Calculated properties

Ti2Si2O7 in C2/m; r2SCAN+U; volume: 11.1 A^3/atom
Ba1 Ga2 Mg5 in Immm, orthorhombic, (010) face; r2SCAN; workfunction: 3.20 eV
YCu2Si2 in I4/mmm; r2SCAN, from the Fermi surface; average Drude plasma frequency: 4.98 eV
As4 Hf3 Ni4 in Pm, monoclinic; r2SCAN+rVV10; equilibrium crystal shape (ECS) elongation: 1; Wulff shape flatness: 1.187; fractional area of the dominant set of symmetry-equivalent faces on the Wulff polyhedron: 21 %; Wulff-averaged surface energy: 1.71 J m⁻²; formation energy of a 5 nm nanoparticle: -0.591 eV/atom; sphericity (Wulff construction): 0.94
Sr3BiP in P21/c; r2SCAN+rVV10; volume: 34.8 A^3/atom
InAlTe2 in I4/mcm, neutral In vacancy; r2SCAN+rVV10; change in total supercell magnetisation on introducing a vacancy: 0.00 Bohr magnetons
Hg3 S2 Se1 in Cc, monoclinic, (13-3) face; r2SCAN+rVV10; surface formation energy: 0.35 J m⁻²
C3 Ca3 Cl2 in Cmcm, orthorhombic; HSE06; calculated VBM–CBM gap: 2.00 eV
Ba5 Bi5 In4 in P4nc, tetragonal; r2SCAN+rVV10; G: 14 GPa; elastic modulus: 36 GPa
Hf1 Pa1 Tc2 in Fm-3m, cubic; r2SCAN; volumetric mass density: 13.43 g/cm^3; decomposition energy (negative if stable): 78 meV atom⁻¹; cohesive energy (E_coh): 6.70 eV/atom; D(E_F): 0.63 per eV per atom
I3 Li1 Mn1 in C2/m, monoclinic, (001) face, slab: large; learned potential, on a structure that it relaxed and DFT didn't; CO adsorption energy E_ads by machine-learned force field (MLFF-optimised geometry, not re-optimised with DFT): -0.11 eV
Ag1 Mg2 Rh1 in P4/mmm, tetragonal; r2SCAN; bulk elastic modulus: 91 GPa
Al2 S2 Se2 Zn1 in C2, monoclinic, (100) face; r2SCAN; surface formation energy: 0.60 J m⁻²
elpasolite Rb₂NaFeF₆; r2SCAN+U; maximum on-site magnetic moment: 4.09 Bohr magnetons; saturation magnetisation μ_0M_s: 0.00 T; energy gain of the FM state over the most stable alternative spin configuration: -1 meV per magnetic atom
Cu2 Hg1 S3 Si1 Te1 in Cm, monoclinic, neutral Cu vacancy defect, Cu-rich growth conditions; r2SCAN; formation enthalpy: 0.29 eV
Be1 N4 Si2 Zn1 in Pc, monoclinic; r2SCAN; m_e*: 0.40 mₑ
C3 O2 Zr6 in C2/m, monoclinic, (001) face; r2SCAN; H adsorption energy (r2SCAN): -1.41 eV
Ti3Re2Au in P4/mmm; r2SCAN; formation enthalpy: -0.50 eV/atom
Ag1 Au1 O2 in P2₁/c, monoclinic; HSE06; calculated VBM–CBM gap: 1.82 eV
Al7 Ca3 Pt4 in Immm, orthorhombic; r2SCAN; net magnetic moment μ: 0.00 Bohr magnetons per atom
K1 Na2 O9 P3 in P-1, triclinic; r2SCAN; volumetric mass density: 2.69 g/cm^3; decomposition energy (negative if stable): 1 meV atom⁻¹; cohesive energy (E_coh): 5.00 eV/atom
Nb2 Os1 Ti8 in C2/m, monoclinic; r2SCAN; bulk elastic modulus: 134 GPa
Ag2 Ge1 Se1 Te2 in Cmc2₁, orthorhombic, Zn at an interstitial site; r2SCAN+rVV10, against HSE06's band edges; donor level below the CBM: 0.33 eV; depth ΔE of the deepest defect level from the closer of E_c and E_v: 0.26 eV
CdSiP2 in I-42d, (110) surface; the study of adsorption in HSE06+D4 (starting from r2SCAN+rVV10's structures); ΔE_O* (HSE06+D4): 0.26 eV; ΔE_S* (HSE06+D4): -0.34 eV; E_ads(O) − E_ads(S) (HSE06+D4): 0.597 eV
HfAl2Ge in I4/mmm, (112) surface; BEEF-vdW, on RPBE's structures; adsorption energy ΔE_O calculated with the BEEF-vdW functional: -1.69 eV
palmierite-type Ba₃Nb₂O₈ in R-3m, rhombohedral; HSEsol; volume: 16.9 A^3/atom [experiment: volume 17.29 Å³/atom (diffraction)]
Mn16 Mo1 Rh15 Si16 in Cm, monoclinic; r2SCAN (remark: the magnetic order is undecided); maximum on-site magnetic moment: 3.76 Bohr magnetons; saturation magnetisation μ_0M_s: 1.04 T; Fermi-level spin polarization magnitude: 5 %; energy gain of the FM state over the most stable alternative spin configuration: 2 meV per magnetic atom
trirutile magnesium tantalate, (110) face, atoms: as cut, against: SiC; r2SCAN; VBM depth below vacuum (semi-local functional): 8.30 eV; electron affinity (semilocal DFT): 4.90 eV; non-hybrid barrier Φ_e for electrons injected from cubic SiC: -0.42 eV; barrier Φ_h for holes injected from cubic SiC (no hybrid functional): 2.10 eV; limiting carrier injection barrier from cubic SiC without a hybrid functional: -0.42 eV
Cl4 Rb2 Te1 in I4/mmm, tetragonal; r2SCAN+rVV10; volumetric mass density: 3.18 g/cm^3; decomposition energy (negative if stable): 46 meV atom⁻¹; cohesive energy (E_coh): 2.93 eV/atom
C2 Nb3 Sn2 Ti1 in P3m1, trigonal; r2SCAN; bulk elastic modulus: 150 GPa
ordered Mg₀.₅Cd₀.₂₅Zn₀.₂₅Se in I-42m, tetragonal, neutral Se vacancy defect; r2SCAN+rVV10; change in total supercell magnetisation on introducing a vacancy: 0.00 Bohr magnetons
Mn2 O5 Tm1 in Pbam, orthorhombic; r2SCAN+U; formation enthalpy: -2.71 eV/atom